First-principles data

monoclinic SnGe2Br6 (C2/m) / evGW0@r2SCAN / calculated minimum direct energy gap 3.217 eV
CaSnS2 (P4/mmm) / WC / bulk modulus B 62 GPa
Pt2AgSn (Fm-3m) / r2SCAN-L / heat of formation -0.22 eV per atom
orthorhombic MgCd3SeTe3 (Pmm2), +2% strain along the [010] axis, no transverse cell relaxation / GGA-PBEsol / min. optical phonon freq. at Γ (imag. as negative) 33.29 cm⁻¹
cubic FeRuRhGe (F-43m) / PBEsol+SOC / magnetic moment per atom 1.06 μB per atom
Pb4Cd2S3Se3 (C2/m) / PET-OMat-S (machine-learned potential) / heat of formation -0.52 eV per atom
tetragonal AgCuPS4 (I-4), -4.5% (001) biaxial strain, out-of-plane dimension fixed / HSE / calculated electronic band gap 0.00 eV
Cu2Ga2STe3 (C2) / r2SCAN+D3(BJ)-ATM / harmonic mean of the directional hole effective masses 0.243 m₀
monoclinic Cu2Al2SeS3 (C2), [010] axis strained uniaxially by +2% / GGA-PBEsol / elastic strain energy 1.434 meV atom⁻¹ / uniaxial stress (tension positive) 1.247 GPa
tetragonal CaPtMnSi2 (I-4m2) / HSE / calculated electronic band gap 0.00 eV
cubic spinel ZnV2O4 / r²SCAN (remark: not the ground state) / V/N 10.5 Å3/atom; vs experiment: volume 10.62 Å³/atom (diffraction)
rhombohedral Hf2CTe (R-3m) / GGA-PBEsol / Poisson's ratio (Hill) 0.249 / longitudinal sound speed in the polycrystalline material 4.773 km s⁻¹ / speed of sound (shear waves, polycrystal) 2.759 km s⁻¹ / Debye temperature derived from elastic moduli 352.4 K
NbW2Mo2C5 (P3m1) / GGA-PBEsol / C33 886.2 GPa / C44 237.8 GPa / Poisson's ratio (Hill) 0.236 / longitudinal sound speed in the polycrystalline material 7.725 km s⁻¹ / speed of sound (shear waves, polycrystal) 4.539 km s⁻¹ / Debye temperature derived from elastic moduli 685.6 K
rhombohedral AgGePSe (R3m) / OFR2 / heat of formation -0.04 eV per atom
cubic CaPdF6 (Fm-3m) / GGA-PBEsol / min. optical phonon freq. at Γ (imag. as negative) -49.84 cm⁻¹ / orientationally averaged electronic relative permittivity ε_r,∞ 2.357 / static refractive index n(0) averaged over directions 1.535 / birefringence (n_e − n_o) 0.000
tetragonal RbCaSb (P4/nmm) / GGA-PBEsol (remark: without LO-TO splitting) / top zone-centre optical mode 198 cm⁻¹